Calculated properties

Calculations on Ga2AlAs3 [Imm2] with HSEsol yield a calculated band-gap energy of 1.7 eV.
With r2SCAN+rVV10, we obtain for InO6Sc3 [Cm, no. 8] (+2.4% (010) biaxial strain) a calculated band-gap energy of 3.8 eV.
With DFT (PBEsol), we obtain for YLuO3 [P63/mmc] a calculated band-gap energy of 3.0 eV.
Calculations on AsGa [P63mc, no. 186] (using the GaP cell parameters) with DFT (PBE) yield a calculated band-gap energy of 1.0 eV. Measurements on unstrained AsGa (F-43m) find a band gap of 1.4 eV (300 K).
Calculations on an ultrathin sheet of HfS2 (uniaxial strain ε_xx = +1%, x ∥ shortest lattice vector) with DFT (LDA) yield a calculated band-gap energy of 1.1 eV.
With DFT (PBE), we obtain for AlO4Ta [P2/c, no. 13] a calculated band-gap energy of 3.7 eV.
With PBEsol0, we obtain for AuLiTe4 [P2/c, no. 13] a calculated band-gap energy of 1.3 eV.
Calculations on Cd2HgMg2Te6Zn [P1, no. 1] with DFT (LDA) yield a calculated band-gap energy of 0.9 eV.
Calculations on tetragonal HfO2 with HSE06@PBE yield a calculated band-gap energy of 6.3 eV. Measurements on HfO2 (phase not stated) find a band gap of 6.0 eV (gate oxide).
With B3LYP, we obtain for MgCdHg4O6 [P3m1] (remark: doubtful: the k-mesh, or the interpolation on it, may be too coarse) a calculated band-gap energy of 0.5 eV.
Calculations on ordered ZnS0.5Te0.5 [P3m1, no. 156] with hybrid DFT (HSE06) yield a calculated band-gap energy of 1.3 eV. In experiments on ZnS0.5Te0.5 (alloy), the band gap is 2.36 eV.
Calculations on Ge2Sc2Te5 [P-3m1] with B3LYP yield a calculated band-gap energy of 1.5 eV.
With rSCAN, we obtain for AlGaO3 [R3m, no. 160] a calculated band-gap energy of 3.4 eV. In experiments on AlGaO3 (alloy, R-3c), the band gap is 6.45 eV (film, XPS energy-loss onset).
With GW (G0W0 from PBEsol), we obtain for GaIn2P3 [Imm2, no. 44] a calculated band-gap energy of 1.7 eV.
With DFT (LDA), we obtain for ordered In0.5Ga0.5Se [P3m1, no. 156] a calculated band-gap energy of 0.2 eV.
Calculations on CuSn2 [Fm-3m, no. 225] with DFT (PBE) yield a calculated band-gap energy of 0.0 eV.
With revPBE, we obtain for ordered In0.5Ga0.5N [P3m1, no. 156] (using the InAlN2 cell parameters) a calculated band-gap energy of 0.4 eV. In the lab, In0.5Ga0.5N (alloy, wurtzite, P63mc) shows a band gap of 1.75 eV (film, 295 K, optical absorption).
Calculations on a sheet of Hf2Ti2S4TeSe3 (+1.5% uniaxial strain along a shortest lattice vector, other dimensions held) with DFT (LDA) (remark: doubtful: the gap is so narrow that the bands may be crossed or inverted) yield a calculated band-gap energy of 0.1 eV.
With HSE06@PBE, we obtain for CaMg3O8 [R-3, no. 148] a calculated band-gap energy of 5.7 eV.
Calculations on BiLi2S4Sb [Pmma, no. 51] (under an applied pressure of 1.5 GPa) with hybrid DFT (HSE06) yield a calculated band-gap energy of 0.0 eV.
With WC, we obtain for MgZn2Se3 [Imm2] (+4.5% uniaxial strain along [001]) a calculated band-gap energy of 1.6 eV.
Calculations on CuNi [P4/mmm, no. 123] with DFT (PBEsol) yield a calculated band-gap energy of 0.0 eV.
Calculations on LiNa2O4Sb [P-6m2, no. 187] with HSE03 yield a calculated band-gap energy of 0.0 eV.
Calculations on MnSiTa [P-62m, no. 189] with r2SCAN+rVV10 yield a calculated band-gap energy of 0.0 eV.